Simulation summary

Formula, Symmetry, System, Method, Remark, Result, experiment
Al2GaBAs4, "R3m, #160", -, r²SCAN, -, formation energy -0.30 eV/atom, -
ordered GaP0.2Sb0.8, "Imm2, #44", -, r²SCAN, -, density 5.347 g/cm³; mean distance to the nearest neighbour 2.540 Å; lattice constant a 4.251 Å; lattice constant b 21.21 Å; lattice constant c 5.969 Å; mean distance from the Ga site to its 4 nearest neighbours 2.599 Å, -
Sn7GeAs8Se8, "P2, #3", pressurized to 3 GPa, rVV10, without LO-TO splitting, highest zone-center phonon frequency 268 cm-1, -
AgZrZn2, Amm2, on the lattice of MgZrZn2, HSE06, -, calculated band gap 0.00 eV, -
L10 PdCu, P4/mmm, -, PBEsol, -, calculated band gap 0.00 eV, "PdCu (Pm-3m): band gap = 0 eV (metallic, no gap)"
GaLaSe2, "P2_1, #4", -, HISS+SOC, -, lowest optical phonon at the zone centre (negative if imaginary) 59.99 cm⁻¹, -
PbBrI, R-3m, at 1 GPa, r2SCAN+D3(BJ), -, volume 37.0 Å³/atom, -
Na3HF2, P-3m1, -, LAK, -, calculated smallest direct gap 5.998 eV, -
Al4P2AsSb, "I-4, #82", -, r²SCAN, -, hole mass (harmonic mean over directions) 0.414 m_e; highest zone-centre vibration of the computed cell 421.0 cm⁻¹, -
TiScBa2O6, "Fm-3m, #225", -, r²SCAN, -, formation energy -3.30 eV/atom, -
Ga2Rb2SiGe, "P-6m2, #187", "biaxially strained by +3% in the (0001) plane, cell otherwise fixed", r²SCAN, without LO-TO splitting, highest zone-center phonon frequency 314 cm-1, -
Ca4Zn2SbAsBi2, Cm, -, PBEsol, -, formation energy -0.78 eV/atom, -